compound & space group & case & method & remark & maximum atom-resolved spin moment [μB] & expt. \\
\hline
MnTe & P6₃/mmc & sheared by +2.25% between the [0001] and [11̄00] axes & rSCAN & - & 4.013 & unstrained MnTe (NiAs type, P63/mmc): ordered moment 5 μB (for Mn) \\
MnBaSb₂ & I4/mmm & - & PBEsol & - & 3.615 & ordered moment 3.95 μB (for Mn, at 4 K, by neutron diffraction, on a single crystal) \\
lacunar spinel GaMo₄Se₈ & - & -0.8% (001) biaxial strain & LDA & doubtful: the smearing may have much effect on the result & 0.000 & - \\
CoCl₂ & - & nanosheet, +4% uniaxial strain along the shortest lattice vector & LDA (VWN)+U & - & 2.666 & - \\